Computed values

crystal & space group & case & measured & theory & remark & result \\
\hline
tetragonal Al$_{2}$Hf$_{2}$Ir$_{2}$MnNi & No. 115 & - & - & PBEsol & - & ρ 12.97 g/cm³; nearest-neighbor distance averaged over all atoms 2.655 angstrom; lattice constant a 4.344 angstrom; length of lattice vector c 6.166 angstrom; average Hf-site bond length (8 nearest neighbors) 2.664 angstrom \\
monoclinic LaNa$_{2}$SSbTe$_{3}$ & No. 6 & - & - & r2SCAN+D3(BJ)+SOC & - & average volume per atom 31 A^3/atom \\
Y8Fe2InGa5 & I4/mmm & - & - & r2SCAN & - & ρ 5.849 g/cm³; nearest-neighbor distance averaged over all atoms 3.075 angstrom; lattice constant a 5.033 angstrom; length of lattice vector c 28.84 angstrom; mean radius of the first coordination shell around the yttrium site 3.279 angstrom \\
tetragonal CaP$_{2}$Pd$_{4}$Si$_{2}$Y & No. 99 & - & - & HSE12 & - & computed band gap E$_{g}$ 0.0 eV \\
monoclinic CdO$_{6}$Sn$_{4}$Zn & No. 6 & at a pressure of 5 GPa & - & PET-OMAD-S (machine-learned potential) & - & average volume per atom 15 A^3/atom \\
SC16 gallium arsenide & - & - & GaAs (F-43m): volume = 22.59 Å³/atom (diffraction) & HSE06 & - & average volume per atom 21 A^3/atom \\
Sc2PdAuGa4 & Amm2 & - & - & MACE-MPA-0 (machine-learned potential) & without LO-TO splitting & ω$_{max}$(Γ) 209 cm-1 \\
rhombohedral CHfTi & No. 160 & - & - & SevenNet-l3i5 (machine-learned potential) & - & average volume per atom 15 A^3/atom \\
orthorhombic Co$_{5}$Ga$_{6}$V & No. 71 & - & - & PET-OMat-S (machine-learned potential) & - & wavenumber of the lowest-lying optical phonon at the Brillouin zone centre (negative if imaginary) 81.58 cm-1 \\
SbSe2 & C2/m & - & - & GW (G0W0@r2SCAN) & - & computed band gap E$_{g}$ 1.2 eV \\
trigonal PtS$_{6}$SnTi & No. 156 & keeping the NbSnPtS$_{6}$ lattice & - & HSE06 & - & computed minimum direct band gap 1.344 eV \\
orthorhombic Al$_{2}$Ti & No. 63 & - & - & HSEsol & - & DOS within ~0.2 eV of E$_{F}$ 0.500 states/eV per atom \\
tetragonal Bi$_{5}$Ir$_{5}$Ta$_{4}$ & No. 82 & - & - & PBEsol & doubtful: two programs disagree under PBEsol & conduction-band effective mass 0.78 m_e \\
trigonal C$_{3}$N$_{3}$Ti$_{4}$V$_{2}$ & No. 156 & - & - & r2SCAN & - & average volume per atom 10 A^3/atom \\
tetragonal CeORuSb & No. 129 & keeping the CeRuAsO lattice & - & HSE06 & - & magnetization M 0.2 μ_B/atom \\
V3Al & P63/mmc & - & - & HSEsol & - & DOS within ~0.2 eV of E$_{F}$ 0.646 states/eV per atom \\